Simulation summary

formula	space group	system	theory	remark	result	experiment
Cu2InGaO4	P-3m1	-	GGA-PBE	doubtful	hole effective mass m<sub>h</sub>* harmonically averaged over directions 2.796 m_e	-
alpha-MoO<sub>3</sub>	Pnma	-	r2SCAN meta-GGA	-	calculated bandgap 2.1 eV	optical gap 3.05 eV (approximate)
Ag2ClBr	R-3m	Pb substituting for Ag, 1 in 14	GGA-PBEsol	-	ΔE<sub>sub</sub> 0.1 eV	-
SnScSbTe4	-	neutral Sn-on-Sb antisite in a sheet, 28-atom cell	LAK	doubtful	work function Φ 4.3 eV	-
Na<sub>2</sub>S (sodium sulfide)	Fm-3m	-	HSE06@PBE	-	calculated E<sub>g</sub> (direct) 3.696 eV	-
m-ZrO<sub>2</sub>	-	(010) slab, slab thickness = 5.2 Å	GGA-PBEsol	-	ionization energy 3.8 eV	-
cubic BaCl<sub>2</sub>	Fm-3m	K substituting for Ba (K<sub>Ba</sub>), 25% K substitution	WC	doubtful	total magnetic moment per cell 0.016 μ_B; largest local spin magnetic moment μ<sub>spin</sub> 0.002 μ_B	-
TiMoN (titanium molybdenum nitride)	Imma	(110) slab, slab thickness = 5.9 Å	PET-OMat-S (machine-learned potential)	-	surface energy γ 2.4 J/m^2	-
Be<sub>3</sub>Zn<sub>3</sub>Se<sub>3</sub>TeS<sub>2</sub>	P31m	-	MACE-MPA-0 (machine-learned potential)	-	volume per atom 20 Å³/atom	-
In<sub>6</sub>P<sub>4</sub>SbAs	Cm	-	r2SCAN meta-GGA	-	average distance from As to its 4 nearest neighbors 2.650 Å; average distance from Sb to its 4 nearest neighbors 2.781 Å	-
Nb<sub>6</sub>Si<sub>2</sub>CN<sub>3</sub>	Amm2	-	PET-MAD-S 1.6 (machine-learned potential)	-	incompressibility 203 GPa	-
Al<sub>2</sub>O<sub>3</sub> (aluminum oxide)	R3m	N substituting for O (N<sub>O</sub>) (site 2 of 3), biaxial ε<sub>∥</sub> = -2% on (0001), 8.33% N	GGA-PBE	doubtful	c-axis lattice parameter 18.05 Å; average bond length at the dopant site (4 nearest neighbors) 2.036 Å; volumetric strain based on volume per atom 2.271 %	-
SnTi<sub>2</sub>S<sub>6</sub> (tin titanium sulfide)	P-3m1	-	MS2	-	calculated largest spacing between adjacent energy levels near the Fermi level 0.378 eV; calculated E<sub>LUMO</sub> − E<sub>HOMO</sub> 0.378 eV	-
HfZr3O8	Pmm2	neutral F interstitial, 24-atom cell	GGA-PBE	-	total magnetic moment per cell 0.988 μ_B; largest local spin magnetic moment μ<sub>spin</sub> 0.101 μ_B	-
Ga<sub>2</sub>PSb	Pmn2<sub>1</sub>	-	GGA-PBE	-	lattice constant a 4.127 Å; cell length b 7.176 Å; c-axis lattice parameter 6.777 Å; density 4.835 g cm⁻³; mean nearest-neighbour distance 2.457 Å; minimum interatomic distance 2.378 Å	-
Ge<sub>2</sub>SSe	P2<sub>1</sub>/m	2D sheet, number of layers: 3	HSE06@PBE	-	calculated bandgap 1.7 eV	bulk Ge2SSe (alloy, Pnma): band gap 1.28 eV (optical absorption)
cubic Li<sub>3</sub>Bi	Fm-3m	neutral Li vacancy (V<sub>Li</sub>) (next to 4 Bi and 4 Li), 32-atom simulation cell, Li-rich chemical potentials	MACE-MPA-0+D3(BJ) (machine-learned potential)	-	ΔE<sub>f</sub> 1.1 eV	-
FeScInS<sub>4</sub> (iron scandium indium sulfide)	Imma	-	GGA-PBE	-	density of electronic states g(E) within roughly 0.4 eV on either side of the Fermi level 0.406 states/eV per atom; spin polarization P close to the Fermi level -98.06 %; largest local spin magnetic moment μ<sub>spin</sub> 3.184 μ_B; enthalpy of mixing ΔH<sub>mix</sub> from the Fd-3m end members FeIn<sub>2</sub>S<sub>4</sub> and FeSc<sub>2</sub>S<sub>4</sub> 18.01 meV atom⁻¹	-
TaWN2	Imm2	neutral N vacancy (next to 2 Ta and 4 W), 32-atom cell	GGA-PBE	-	average outward displacement of the defect's nearest neighbors -0.023 Å; maximum host-atom displacement 0.050 Å	-
Ge<sub>4</sub>SnC<sub>3</sub>	P3m1	neutral Sn vacancy (V<sub>Sn</sub>), 32-atom supercell, elemental reference states	SevenNet-0 (machine-learned potential)	-	ΔE<sub>f</sub> 2.5 eV	-
GaNbO<sub>4</sub> (gallium niobium oxide)	Cmmm	(010) slab, slab thickness = 13.4 Å	HSE06@PBE	-	ionization energy 8.4 eV	-
Ge<sub>7</sub>C	P-43m	-	DFT-LDA	-	H<sub>V</sub> (empirical estimate) 9.199 GPa; longitudinal acoustic velocity (polycrystalline average) 5.449 km s⁻¹; transverse elastic wave velocity in the polycrystal 3.261 km s⁻¹; Θ<sub>D</sub> (elastic) 403.6 K	-
TlAlPAs	P3m1	(11-20) slab, slab thickness = 4.1 Å	HSE06+D3(BJ)	-	E<sub>vac</sub> − E<sub>CBM</sub> 3.6 eV	-
beta-ThCl<sub>4</sub>	-	-	HSEsol	-	calculated largest spacing between adjacent energy levels near the Fermi level 5.309 eV; calculated E<sub>LUMO</sub> − E<sub>HOMO</sub> 5.309 eV	-
VO<sub>2</sub> (vanadium oxide)	-	slab model of the (100) surface, ~11 Å thick, outermost O replaced by S	GGA-PBE	-	total magnetic moment per atom 0.3 μB per atom	-
RbBH<sub>4</sub>	-	slab model of the (001) surface, about 10 Å thick, orientation given in the ordered crystal's axes, with fluorine in place of the outermost hydrogen	HSE06 hybrid DFT	-	E<sub>vac</sub> − E<sub>CBM</sub> 0.8 eV	-
MnSb	-	(10-10) film, about 10 Å thick, with As for the outermost Sb	r2SCAN meta-GGA	-	work function Φ 4.7 eV	-
4H-SiC	P6<sub>3</sub>mc	(10-10) slab, 8.0 Å slab, dangling bonds saturated with H	PBE0@PBE	-	calculated E<sub>g</sub> (direct) 4.432 eV	bulk SiC (3C, F-43m): smallest direct gap 6.0 eV (298 K)
2H-WTe<sub>2</sub>	P6<sub>3</sub>/mmc	2D sheet, number of layers: 4	HSE06@PBE	doubtful: the step to a band edge, which was taken from another method's bands, may not hold here	ionization energy 4.7 eV	-
Hf4CN3	C2/m	Zr substituting for Hf (next to 1 C and 5 N), 25% Zr	vdW-DF-C09	-	density of electronic states g(E) within roughly 0.4 eV on either side of the Fermi level 0.270 states/eV per atom	-
Sb<sub>2</sub>Se<sub>3</sub>	Pnma	2D sheet, number of layers: 2	PBE+D3(BJ)	-	mean nearest-neighbour distance 2.676 Å; thickness between the outermost atoms 11.24 Å; average interlayer spacing 5.968 Å	-
fluorite-type CoSi2	Fm-3m	Ga substituting for Si, 1 in 16	revPBE	-	density of electronic states g(E) within roughly 0.4 eV on either side of the Fermi level 0.405 states/eV per atom	-